Computed values

[DFT (PBE)] InN (indium nitride): lattice constant a = 3.583 Å, lattice constant c = 5.790 Å, density = 6.647 g/cm³, mean distance to the nearest neighbour = 2.184 Å, mean distance from In to its 4 nearest neighbours = 2.187 Å; vs expt.: a = 3.538, c = 5.704 Å (wurtzite, 295 K, synchrotron powder XRD), density = 7 g/cm³
[DFT (r2SCAN)] trigonal ordered Si0.5Ge0.5 (P3m1, trigonal), S_Ge, 1 in 18: lattice constant a = 3.919 Å, lattice constant c = 6.395 Å, mean distance from the doped site to its 4 nearest neighbours = 2.441 Å, change in volume per atom = -0.163 %
[DFT (PBEsol)] Sn2Cr, (0001) slab, about 10 Å thick: lattice constant a = 5.235 Å, lattice constant b = 9.068 Å, mean distance to the nearest neighbour = 2.787 Å, height between the outermost atoms = 7.684 Å
[DFT (PBEsol)] hexagonal SnCu3 (P6_3/mmc, hexagonal): lattice constant a = 5.493 Å, lattice constant c = 4.236 Å
[DFT (r2SCAN)] rhombohedral WSiC2 (R3m, rhombohedral), B_C (4-fold site), 1 in 14: lattice constant a = 3.108 Å, lattice constant c = 16.82 Å, mean distance from the doped site to its 4 nearest neighbours = 2.078 Å, change in volume per atom = 0.804 %
[DFT (LDA)] tetragonal MnIr (P4/mmm, tetragonal): lattice constant a = 2.596 Å, lattice constant c = 3.584 Å, density = 16.98 g/cm³, mean distance to the nearest neighbour = 2.566 Å, shortest distance between two atoms = 2.566 Å; vs expt.: a = 2.726, c = 3.643 Å (diffraction)
[DFT (PBE)] BaTiO3 (Amm2): lattice constant a = 3.977 Å, lattice constant b = 5.796 Å, lattice constant c = 5.848 Å; vs expt.: a = 3.99, b = 5.669, c = 5.682 Å (diffraction, on the paper's own axes)
[DFT (PBEsol)] rhombohedral Al4Cd (R-3m, rhombohedral): lattice constant a = 2.879 Å, lattice constant c = 36.32 Å
[DFT (PBEsol)] TiSiC2 (P63mc), P substituting for C (next to 1 Si and 3 Ti), 1 in 16: lattice constant a = 3.233 Å, lattice constant c = 10.56 Å, mean distance from the doped site to its 4 nearest neighbours = 2.256 Å, change in volume per atom = 3.370 %
[DFT (r2SCAN)] cubic Cu2Na (Fd-3m, cubic), Zn_Cu, 1 in 16: lattice constant a = 7.172 Å, mean distance from the doped site to its 6 nearest neighbours = 2.547 Å, change in volume per atom = 0.880 %
[DFT (r2SCAN)] ZrO2 (P42/nmc): lattice constant a = 3.601 Å, lattice constant c = 5.228 Å, density = 6.036 g/cm³, mean distance to the nearest neighbour = 2.074 Å, shortest distance between two atoms = 2.074 Å; vs expt.: a = 5.11 Å (tetragonal, face-centred fluorite-type cell), density = 6.1 g/cm³ (tetragonal)
[DFT (PBEsol)] Ge5Si3 (P3m1), Ga substituting for Ge (site 2 of 5), 5% Ga: lattice constant a = 3.929 Å, lattice constant c = 12.94 Å, mean distance from the doped site to its 4 nearest neighbours = 2.402 Å, change in volume per atom = -0.012 %
[DFT (PBE)] monoclinic GeSi2N4 (Pm, monoclinic), Sb_Ge (site 2 of 2), 1 in 4: lattice constant a = 7.795 Å, lattice constant b = 3.001 Å, lattice constant c = 8.086 Å, mean distance from the doped site to its 4 nearest neighbours = 2.027 Å, change in volume per atom = 3.146 %
[DFT (PBE)] monoclinic Ni3PtSi4 (Pm, monoclinic), Co_Ni (site 2 of 3), under -1.2% of biaxial strain in the (010) plane (on the ordered crystal's own axes), 8.33% Co: lattice constant a = 5.225 Å, lattice constant b = 3.465 Å, lattice constant c = 5.696 Å, mean distance from the doped site to its 10 nearest neighbours = 2.479 Å, change in volume per atom = -0.254 %
[DFT (r2SCAN)] Y2Sc5InN8 (C222), Cd substituting for Sc (site 4 of 4), 1 in 10: lattice constant a = 6.603 Å, lattice constant b = 9.240 Å, lattice constant c = 6.610 Å, mean distance from the doped site to its 6 nearest neighbours = 2.444 Å, change in volume per atom = 1.090 %
[DFT (PBEsol)] orthorhombic AlGaInP3 (C222_1, orthorhombic), Sn_Ga, 1 in 4: lattice constant a = 5.662 Å, lattice constant b = 16.81 Å, lattice constant c = 5.647 Å, mean distance from the doped site to its 4 nearest neighbours = 2.563 Å, change in volume per atom = 2.372 %
[DFT (PBE)] orthorhombic barium disilicide, As_Si (site 1 of 3), 1 in 16: lattice constant a = 9.060 Å, lattice constant b = 6.747 Å, lattice constant c = 11.56 Å, mean distance from the doped site to its 3 nearest neighbours = 2.505 Å, change in volume per atom = -0.352 %
[DFT (PBE)] SiO2 (silica), (0001) slab, about 7 Å thick: lattice constant a = 5.029 Å, lattice constant b = 8.711 Å, mean distance to the nearest neighbour = 1.590 Å, height between the outermost atoms = 6.637 Å
[DFT (PBE)] MoReO6, nanosheet: lattice constant a = 3.759 Å, lattice constant b = 3.785 Å, mean distance to the nearest neighbour = 1.811 Å, height between the outermost atoms = 6.319 Å, mean distance from Mo to its nearest neighbour = 1.673 Å
[DFT (PBE)] cubic ordered Ba0.5Sr0.5 (Pm-3m, cubic): lattice constant a = 4.903 Å
[DFT (PBEsol)] Cd5S4Se (R3m): lattice constant a = 4.159 Å, lattice constant c = 50.99 Å, density = 5.017 g/cm³, mean distance to the nearest neighbour = 2.535 Å, shortest distance between two atoms = 2.519 Å
[DFT (PBEsol)] Au5Sb (R32): lattice constant a = 5.183 Å, lattice constant c = 14.02 Å
[DFT (PBEsol)] SnHfS4, nanosheet: lattice constant a = 3.613 Å, lattice constant b = 6.343 Å, mean distance to the nearest neighbour = 2.540 Å, height between the outermost atoms = 2.924 Å, mean distance from S to its 3 nearest neighbours = 2.559 Å
[DFT (PBE)] tetragonal Zn4BeSe5 (I-4m2, tetragonal): lattice constant a = 3.966 Å, lattice constant c = 28.33 Å, density = 4.959 g/cm³, mean distance to the nearest neighbour = 2.421 Å, shortest distance between two atoms = 2.313 Å
[DFT (r2SCAN)] tetragonal RuZrSr2O6 (I4/m, tetragonal), N_O (6-fold site), 16.7% N: lattice constant a = 5.653 Å, mean distance from the doped site to its 2 nearest neighbours = 2.028 Å, change in volume per atom = 0.935 %
[PBE+D3(BJ)] Sn4S7Se (P3m1), As substituting for S (site 7 of 7), 1 in 21: lattice constant a = 3.718 Å, lattice constant c = 22.65 Å, mean distance from the doped site to its 3 nearest neighbours = 2.702 Å, change in volume per atom = -1.243 %
[DFT (PBEsol)] rhombohedral ordered Hg0.5Zn0.5Se0.5Te0.5 (R3m, rhombohedral), P_Te, 1 in 7: lattice constant a = 4.242 Å, lattice constant c = 21.16 Å, mean distance from the doped site to its 4 nearest neighbours = 2.407 Å, change in volume per atom = -3.066 %
[DFT (PBEsol)] cubic FeCo3 (Pm-3m, cubic): lattice constant a = 3.492 Å, density = 9.070 g/cm³, mean distance to the nearest neighbour = 2.469 Å, shortest distance between two atoms = 2.469 Å
[DFT (r2SCAN)] trigonal Ti3Sr2BaO9 (P-3m1, trigonal), F_O (site 2 of 2), 1 in 18: lattice constant a = 5.609 Å, lattice constant c = 6.854 Å, mean distance from the doped site to its 2 nearest neighbours = 2.181 Å, change in volume per atom = 1.063 %
[DFT (PBE)] TaNbVN3 (Amm2): lattice constant a = 2.822 Å, lattice constant b = 2.905 Å, lattice constant c = 14.97 Å
[DFT (PBE)] hexagonal SiC (silicon carbide) (P6_3mc, hexagonal), under +4.5% of biaxial strain in the (0001) plane: lattice constant a = 3.233 Å, lattice constant c = 10.05 Å; vs expt.: unstrained SiC (4H, P63mc): a = 3.073, c = 10.115 Å
[DFT (LDA)] trigonal Mg6S5Se (P3m1, trigonal), As_Se, 1 in 4: lattice constant a = 3.986 Å, lattice constant c = 19.65 Å, mean distance from the doped site to its 4 nearest neighbours = 2.553 Å, change in volume per atom = 0.131 %